Crystal	Space group	Case	Method	Remark	Result	experiment
Ga3AlSb4	R3m	-	WC	-	average volume per atom 29.3 Å³ per atom	-
ZnSiN₂	P-6m2, no. 187	-	GGA-PBE	-	calculated band gap 0.00 eV	-
RbAu₄Cd₆	P-6m2, no. 187	-	PBEsol+D3	-	electronic DOS in a window of about ±0.4 eV centered on the Fermi energy 0.364 states/eV per atom	-
Hf₃P₂S₃	P-62m, no. 189	-	GGA-PBEsol	doubtful: the cell is unstable against strain in DFT	second-order elastic constant C11 255.7 GPa; second-order elastic constant C12 112.9 GPa; second-order elastic constant C13 41.65 GPa; second-order elastic constant C33 158.5 GPa; second-order elastic constant C44 -129.8 GPa	-
Li₃Mn₁₄Ag	Cm, no. 8	-	GGA-PBE	-	largest single-site spin moment (m_max) 3.200 Bohr magnetons	-
LiF₂	-	isolated sheet, same cell size and shape as AgF₂	PBE+U	-	work function 7.66 eV	-
ZnLa₂P₂Te	P-6m2, no. 187	+1.5% (0001) biaxial strain, out-of-plane dimension fixed	GGA-PBE	-	average nearest-neighbor distance 2.662 Å; min. P–1NN distance 2.226 Å; largest P–ligand distance in the first coordination shell 2.226 Å	-
HfZrNb2O8	P2/m	-	GGA-PBE	-	length of lattice vector a 6.179 Å; b 3.568 Å; lattice parameter c 6.194 Å; density 7.523 g/cm³; average nearest-neighbor distance 2.173 Å; conventional unit cell angle β 109.4 deg	-
InGaP₂	Pmn2₁, no. 31	uniaxially strained by +2% along [100], zero transverse strain	GGA-PBEsol	-	hole conductivity effective mass (directional harmonic mean) 0.165 m_0; strain energy 3.504 meV atom⁻¹; axial stress under uniaxial loading (tensile positive) 2.546 GPa	-
Ta₂CrC₃	Immm, no. 71	-	DFT-LDA	-	electronic DOS in a window of about ±0.2 eV centered on the Fermi energy 0.543 states/eV per atom; spin polarization P close to the Fermi level 30.07 %; largest single-site spin moment (m_max) 1.610 Bohr magnetons	-
PbSi₃C₂Ge₂	P3m1, no. 156	4 GPa	GGA-PBE	-	length of lattice vector a 3.168 Å; lattice parameter c 14.66 Å; density 6.002 g/cm³; average nearest-neighbor distance 2.177 Å; average nearest-neighbor distance at the 4-coordinate Pb site 3.130 Å	-
Y2InGaO6	P-6m2	-	PET-OMAD-S+D3(BJ) (machine-learned potential)	-	average volume per atom 13.0 Å³ per atom	-
InAl2GaS6	Cm	-	GGA-PBE	doubtful	hole conductivity effective mass (directional harmonic mean) 1.029 m_0	-
MnFe3	C2/m	+1.5% uniaxial strain along [001]	GGA-PBE	-	magnetic moment per atom 0.00 μ_B/atom	-
NiPt₆Si	P4/mmm, no. 123	-	GGA-PBE	-	electronic DOS in a window of about ±0.4 eV centered on the Fermi energy 1.110 states/eV per atom	-
Cs₂CrOF₄	Cmcm, no. 63	-	PBE+U	-	magnetic moment per atom 0.25 μ_B/atom	-
Sc₂O₃	C2/m, no. 12	under uniaxial strain of -2.4% in the [001] direction	rigid-ion Morse (force field)	-	average volume per atom 12.1 Å³ per atom	unstrained Sc2O3 (Ia-3): volume = 11.89 Å³/atom (296 K, diffraction)
WC-type NbN	-	-	GGA-PBE	-	density 8.109 g/cm³; average nearest-neighbor distance 2.236 Å; length of lattice vector a 2.961 Å; lattice parameter c 2.883 Å; minimum nearest-neighbour distance for Nb 2.236 Å	a = 2.95 Å (WC type, Nb-rich limit of homogeneity range); NbN (fcc, Fm-3m): density = 8.4 g/cm³ (298 K)
SrIn₂Ag	P4/mmm, no. 123	under uniaxial strain of +1.5% in the [100] direction	PET-OMat-S (machine-learned potential)	-	strain energy 0.546 meV atom⁻¹; axial stress under uniaxial loading (tensile positive) 0.425 GPa	-
MoCo₂B₄	Immm, no. 71	-	LAK	-	electronic DOS in a window of about ±0.2 eV centered on the Fermi energy 0.262 states/eV per atom	-
Ta₂O₅	Pmmn, no. 59	-	PBEsol0	-	calculated band gap 4.25 eV	Ta2O5 (phase not stated): band gap = 4.0 eV (n-type)
TiO₂	P6₂22, no. 180	+2% isotropic strain within the (10-10) plane	optB88-vdW	-	calculated minimum direct energy gap 3.322 eV	unstrained TiO2 (anatase, I41/amd): smallest direct gap = 3.5 eV
Mo₆PtAl	Pm-3, no. 200	under uniaxial strain of +1.5% in the [110] direction	GGA-PBEsol	-	electronic DOS in a window of about ±0.2 eV centered on the Fermi energy 0.529 states/eV per atom; strain energy 2.968 meV atom⁻¹; axial stress under uniaxial loading (tensile positive) 4.391 GPa	-
zinc-blende AlSb	-	-4.5% isotropic strain within the (001) plane	B3PW91	-	calculated minimum direct energy gap 2.987 eV	unstrained AlSb (zincblende, F-43m): smallest direct gap = 2.3 eV (0 K, at zone centre)